Calculated properties

* Co2VO4(AsO4) [Amm2]: r2SCAN+U ρ_calc 4.44 g/cm3, signed distance to the hull of all other phases (positive above) 50 meV/atom
* perovskite ScVO3: r2SCAN+U ρ_calc 4.62 g/cm3, signed distance to the hull of all other phases (positive above) 32 meV/atom
* KNiFeF6 [Imma]: r2SCAN+U volume 15 Å³/atom
* LiLuPtGa [F-43m]: DFT-r2SCAN E_f -0.9 eV per atom
* ZrTcSi [Pnma]: DFT-r2SCAN volume 16 Å³/atom
* ScCrN2 [C2/m]: DFT-HSE06 calculated smallest direct band-gap energy Eg,dir 2.22 eV
* SrPdZn [Pnma]: DFT-PBE volume 23 Å³/atom
* BaBiO2I [Cmcm]: r2SCAN+rVV10 volume 25 Å³/atom [measured: volume = 24.69 Å³/atom (diffraction)]
* Li2VO(PO4) [C2/c]: r2SCAN+U calculated band gap Eg 0.9 eV
* Lu2PH3 [P-3m1]: DFT-r2SCAN E_f -1.0 eV per atom
* Mn6VO8 [P-42m]: r2SCAN+U magnetic moment 0.1 μ_B/atom
* Li2HgO2 [Amm2]: DFT-r2SCAN E_f -1.4 eV per atom
* NaSr2Ni3 [P6_3/mmc]: DFT-r2SCAN maximum local moment m_max 0.46 μ_B, Js 0.00 T, absolute value of the spin polarization at EF 0.0 %, energy by which FM order is favored over the best competing order 0.0 meV per magnetic atom
* AgCu2TaSe4 [P-42m]: r2SCAN+rVV10 magnetic moment 0.0 μ_B/atom
* indium oxyhydroxide [Pmn2_1]: optB86b-vdW magnetic moment 0.0 μ_B/atom
* Rb4IBr3 [Pm-3m]: rev-vdW-DF2 ρ_calc 3.42 g/cm3, signed distance to the hull of all other phases (positive above) 14 meV/atom